Simulation summary

* rhombohedral Na$_{2}$Bi$_{3}$Te$_{6}$ (space group R$\bar{3}$m, No. 166): r2SCAN meta-GGA cell volume per atom 33.6 Å^3/atom
* ZnTe:P,Cl with 1% ZnSe ([P] = 10^19.85 cm⁻³, [Cl] = 10^16 cm⁻³, growth temperature 1000 °C, anion share 0.45): VASP (PBEsol) log₁₀(p/cm⁻³) 19.85, acceptor ionisation energy 0.0453 eV, log₁₀ of the solute saturation concentration in cm⁻³ 20.17, dopant supersaturation -0.181 eV
* BaBi2O6 (space group P-31m): r2SCAN+rVV10 heat of formation -1.55 eV atom⁻¹
* RbMgCl3 (space group P63/mmc): r2SCAN+U, scaled to measurement Mn²⁺ luminescence energy from r2SCAN+U 1.81 eV
* orthorhombic AcAl$_{11}$SiO$_{17}$N$_{2}$ (space group Cmc2$_{1}$, No. 36): HSE06 hybrid DFT theoretical energy band gap 6.37 eV
* SiGeO$_{4}$ of CHA topology incorporating 0 CH$_{2}$ linkers: PBE perturbation theory for the electronic part and Born charges, with r2SCAN-D4 force constants DC dielectric constant 3.30
* orthorhombic BaSrCu$_{8}$ (space group Cmcm, No. 63): DFT (PBE) ρ$_{calc}$ 6.51 g cm⁻³, signed distance to the hull of all other phases (positive above) 15 meV per atom, crystal binding energy relative to isolated atoms 3.22 eV atom⁻¹, total density of states (TDOS) at E$_{F}$ 0.43 per eV per atom
* orthorhombic CsBeScTe$_{3}$ (space group Cmcm, No. 63): r2SCAN meta-GGA magnetic moment 0.00 μB/atom
* Cs4LiSiO4 (space group I-4), (110) surface: DFT (PBE) specific surface energy 0.03 J m⁻²
* monoclinic Cs$_{2}$CuAuS$_{2}$ (space group C2/m, No. 12): r2SCAN+rVV10 heat of formation -0.87 eV atom⁻¹
* Pt$_{3}$Ga/Re/Ru(0001) (ε = −0.2%, T = 190 °C): VASP (RPBE) ε$_{d}$ -2.77 eV, minimum site-exchange energy with the second layer 1.62 eV, energy of adsorption of CO on the surface -0.821 eV, metal–CO stretching wavenumber at the top site 435 cm^-1, atop CO C-O stretch 2068 cm^-1
* orthorhombic Li$_{4}$Re$_{4}$O$_{7}$SeF$_{14}$ (space group Pma2, No. 28), no spin: r2SCAN+rVV10 cell volume per atom 13.7 Å^3/atom
* K2YNpO6 (space group Fm-3m), interstitial O: r2SCAN meta-GGA E$_{bind}$ (single O interstitial) -0.69 eV, volume change on inserting one O atom 6.1 Å^3, Δμ$_{tot}$ of the cell upon incorporation of a single O atom 0.00 μB
* TmBO3 (space group C2/c): r2SCAN meta-GGA cell volume per atom 10.4 Å^3/atom [experimental value: TmBO3 (P63/mcm): volume 10.88 Å³/atom (diffraction)]
* triclinic RaUO$_{4}$ (space group P$\bar{1}$, No. 2): r2SCAN+rVV10 magnetic moment 0.00 μB/atom
* SrCa4O5 (space group I4/m): r2SCAN meta-GGA cell volume per atom 14.5 Å^3/atom